DFT (PBE) run on Sr2Ce4Rh11 [P-3m1] finished: V/N = 19.7 Å³/atom
DFT (PBE) run on BaLa3Sn2 intermetallic [P4/nmm, tetragonal] finished: calculated density = 5.89 g/cm³, cohesive energy (E_coh) = 4.08 eV per atom, Fermi-level density of states = 1.09 per eV per atom
DFT (PBE) run on F–Si–O–Si(NH)–NH2 dimer under −1% strain finished: strain and steric energy = 0.64 eV per dimer, ionization energy EI = 4.35 eV
r2SCAN meta-GGA run on ScZrV2Ge2 (scandium zirconium vanadium germanide) [P4mm, tetragonal] finished: net magnetic moment μ = 0.00 Bohr magnetons per atom
RPBE run on Sc2Pt2In [P4/mbm], (201) surface finished: adsorption energy of atomic carbon at the GGA-RPBE level = 2.72 eV
r2SCAN meta-GGA run on YNpO4 (yttrium neptunium oxide) [R-3m, rhombohedral] finished: calculated density = 8.49 g/cm³, decomposition energy (negative if stable) = -34 meV per atom, cohesive energy (E_coh) = 6.95 eV per atom
DFT (PBE) run on SrRu2Ge2 (strontium ruthenium germanide) [I4/mmm, tetragonal], (001) surface plane finished: specific surface energy = 0.91 J/m²
DFT (PBE) run on CsSrGe2 [Pmmn] finished: calculated bandgap = 0.00 eV
r2SCAN meta-GGA run on Ge3Ir2Te3 [R-3, rhombohedral] finished: net magnetic moment μ = 0.00 Bohr magnetons per atom
r²SCAN+rVV10 run on Si(NH2)N [Pca21], (010) surface finished: IP = 5.39 eV
r2SCAN meta-GGA run on Li4Sr3AlP2 [R3m] finished: E_f = -0.64 eV per atom
r²SCAN+rVV10 run on PdSe [R-3m] finished: E_f = -0.24 eV per atom
r2SCAN meta-GGA run on CaRuIrSi2 (calcium ruthenium iridium silicide) [I-4m2, tetragonal] finished: calculated density = 7.71 g/cm³, decomposition energy (negative if stable) = -23 meV per atom, cohesive energy (E_coh) = 5.90 eV per atom, Fermi-level density of states = 0.49 per eV per atom
r2SCAN meta-GGA run on Gd2RuPd [P4/mmm] finished: calculated density = 10.35 g/cm³, decomposition energy (negative if stable) = -21 meV per atom, cohesive energy (E_coh) = 5.19 eV per atom, Fermi-level density of states = 0.30 per eV per atom
HSE06 hybrid DFT run on In3TaS4 (indium tantalum sulfide) [I-43m, cubic] finished: calculated minimum direct band gap = 2.62 eV
r2SCAN meta-GGA run on CePdBi2 intermetallic [P4/nmm, tetragonal] finished: V/N = 26.7 Å³/atom
Our DFT code (PBEsol) run on Ru: the Ru(0001) surface with 1 O, 2 Ru and 1 H added, structure de1c70 finished: energy relative to the starting structure = 0.56 eV
VASP (PBEsol) run on WS2 grown in a hydrogen ambient (10^0 bar, 1100 °C, anion share 0.35) with Nb at a doping level of 10^20.7 cm⁻³ (remark: hydrogen from H2 or its compound with the anion, whichever gives it the lower chemical potential) finished: log₁₀ of the free-hole density nh in cm⁻³ = 20.70, dopant supersaturation = 0.0172 eV
r²SCAN+rVV10 run on Ac2RuIn [Pmmn], (001) surface finished: E_vac − EF = 2.68 eV
HSE06 hybrid DFT run on Li2PdO3 [C2/m] finished: calculated bandgap = 3.23 eV [experiment: band gap = 2.29 eV (UV-vis diffuse reflectance)]
r2SCAN meta-GGA run on HfO2: the (−111) surface of monoclinic HfO2 with 5 F and 1 H added, and 2 O removed, structure e02c72 finished: energy relative to the starting structure = -1.55 eV
r²SCAN+rVV10 run on InOF [R-3m] finished: net magnetic moment μ = 0.00 Bohr magnetons per atom
rev-vdW-DF2 run on PbAc2I2 (lead actinium iodide) [R-3m, rhombohedral] finished: E_f = -1.13 eV per atom
Our DFT code (PBEsol) run on Si: silicon with 3 Si added, structure b39126 finished: energy relative to the starting structure = 0.50 eV